At the HSE06 level, PbCoTc2O8 in C2/m shows a largest unsigned sphere-projected magnetic moment among cobalt sites of 2.55 μ_B and a largest unsigned sphere-projected magnetic moment among technetium sites of 0.40 μ_B. At the HSE06 level, tetragonal ZnMg30CuO32 in P4/mmm, no. 123 shows a largest unsigned sphere-projected magnetic moment among copper sites of 0.76 μ_B. At the HSE06 level, orthorhombic WHfMn2O8 in Cmmm, no. 65 shows a largest unsigned sphere-projected magnetic moment among manganese sites of 3.35 μ_B. At the HSE06 level, trigonal BaFe2P2O8 in P3121, no. 152 shows a largest unsigned sphere-projected magnetic moment among iron sites of 3.31 μ_B. In the lab, BaFe2P2O8 (R-3) shows an ordered moment of 5 μB (for Fe, powder neutron diffraction). According to HSE06, TlCaMnBr6 in P-3 has a largest unsigned sphere-projected magnetic moment among manganese sites of 4.47 μ_B. At the HSE06 level, monoclinic IrAgF6 in C2/m, no. 12 shows a largest unsigned sphere-projected magnetic moment among iridium sites of 0.93 μ_B and a largest unsigned sphere-projected magnetic moment among fluorine sites of 0.14 μ_B. According to HSE06, cubic IrNiBa2O6 in Fm-3m, no. 225 has a largest unsigned sphere-projected magnetic moment among nickel sites of 1.74 μ_B, a largest unsigned sphere-projected magnetic moment among iridium sites of 1.22 μ_B and a largest unsigned sphere-projected magnetic moment among oxygen sites of 0.22 μ_B. At the HSE06 level, MgCo6As2P2 in Amm2 shows a largest unsigned sphere-projected magnetic moment among cobalt sites of 1.44 μ_B. At the HSE06 level, orthorhombic IrNiNaO4 in Imma, no. 74 shows a largest unsigned sphere-projected magnetic moment among nickel sites of 1.62 μ_B, a largest unsigned sphere-projected magnetic moment among iridium sites of 0.85 μ_B and a largest unsigned sphere-projected magnetic moment among oxygen sites of 0.17 μ_B. According to HSE06, tetragonal NbTaFeO6 in P42nm, no. 102 has a largest unsigned sphere-projected magnetic moment among iron sites of 3.50 μ_B. At the HSE06 level, monoclinic FeLi4GeO6 in C2, no. 5 shows a largest unsigned sphere-projected magnetic moment among iron sites of 3.34 μ_B. According to HSE06, orthorhombic U3O6S2 in Amm2, no. 38 has a largest unsigned sphere-projected magnetic moment among uranium sites of 0.88 μ_B. According to HSE06, triclinic SnScFe2O6 in P1, no. 1 has a largest unsigned sphere-projected magnetic moment among iron sites of 3.98 μ_B. At the HSE06 level, triclinic Co2Li6OF11 in P1, no. 1 shows a largest unsigned sphere-projected magnetic moment among cobalt sites of 3.15 μ_B, a largest unsigned sphere-projected magnetic moment among oxygen sites of 0.24 μ_B and a largest unsigned sphere-projected magnetic moment among fluorine sites of 0.14 μ_B. According to HSE06, tetragonal MgMnSe2O8 in I-4m2, no. 119 has a largest unsigned sphere-projected magnetic moment among manganese sites of 4.34 μ_B. According to HSE06, δ-manganese orthogermanate has a largest unsigned sphere-projected magnetic moment among manganese sites of 4.20 μ_B.